With M06, we obtain for theta-aluminum oxide (under uniaxial strain of +3.6% in the [100] direction) a theoretical VBM–CBM gap of 7.46 eV. Measurements on unstrained Al2O3 (θ, C2/m) find a band gap of 7.4 eV.
With DFT (PBEsol), we obtain for ordered Mg<sub>0.2</sub>Zn<sub>0.8</sub>Se<sub>0.8</sub>Te<sub>0.2</sub> (Imm2) (biaxially strained by -3.6% in the (001) plane) a theoretical VBM–CBM gap of 1.03 eV.
With MACE-MPA-0 (machine-learned potential), we obtain for ScAgSi (P-62m) (remark: without LO-TO splitting) a maximum zone-center phonon frequency (no LO-TO splitting) of 299 1/cm.
Calculations on iron diboride (P6/mmm) with MACE-MPA-0 (machine-learned potential) yield a volume of 7.1 Å³/atom. As measured, FeB2 (P6/mmm) has a volume of 8.12 Å³/atom (diffraction).
Calculations on Sn4Pb (P-3m1) with DFT (PBEsol) (remark: doubtful) yield a cell length c of 13.54 Å.
Calculations on Zr4S5Se2Te (P3m1) (at 4 GPa) with rev-vdW-DF2 yield a volume of 21.8 Å³/atom.
With SevenNet-0+D3(BJ) (machine-learned potential), we obtain for ordered HfSn<sub>0.5</sub>Si<sub>0.5</sub>O<sub>4</sub> (Imm2) a bulk modulus of 212 GPa.
With LDA+U, we obtain for Fe3GeO4 (I-42m) (remark: not the ground state) a density of electronic states g(E) within roughly 0.2 eV on either side of the Fermi level of 0.381 states/eV per atom, a spin polarization around the Fermi energy of -100 % and a largest local magnetic moment (spin contribution) of 3.847 μB.